Formula, Space group, System, Method, Result, lab value
V4InC2As, P-6m2, -, WC, average volume per atom 12.4 Å3/atom, -
Al4RhNi, I422, -, HSE12s, average volume per atom 14.8 Å3/atom, -
AlGa5PAs5, "P3m1, No. 156", -, PET-OMat-S (machine-learned potential), polycrystalline shear modulus in the Voigt-Reuss-Hill approximation 39.93 GPa; E_VRH 98.83 GPa; elastic stiffness coefficient c11 120.5 GPa; elastic stiffness coefficient c12 41.61 GPa; elastic stiffness coefficient c13 25.10 GPa; elastic stiffness coefficient c33 139.9 GPa, -
SnAgCuY2, "Amm2, No. 38", external pressure of 6 GPa, r²SCAN, average volume per atom 21.0 Å3/atom, -
Ga2S2Te, "I4_1md, No. 109", uniaxial strain ε = -1.5% along [100], PET-OMAD-S (machine-learned potential), average volume per atom 24.8 Å3/atom, -
ZnPd5Nb, "P4/mmm, No. 123", -, r²SCAN, resistivity ρ at 300 K 7.8 μΩ-cm, -
Na3WO3F3, R3, +1.2% uniaxial strain along [0001], PET-MAD-S 1.6 (machine-learned potential), average volume per atom 13.2 Å3/atom, -
Sc2TiZn3, Cmmm, -, r²SCAN, formation energy from the elements -0.34 eV per atom, -
K3HCl2, "P-3m1, No. 164", uniaxial strain ε = +1.5% along [11-20], r²SCAN, average volume per atom 28.8 Å3/atom, -
Co3Ru3NbTa, "P4mm, No. 99", -, rSCAN, average DOS within approximately ±0.2 eV of the Fermi level 1.020 states/eV per atom, -
α-GeTe, R3m, -, LDA, average volume per atom 25.4 Å3/atom, GeTe (Fm-3m): volume = 27.27 Å³/atom (diffraction)
ScBC, P63/mmc, -, r²SCAN, formation energy from the elements -0.71 eV per atom, -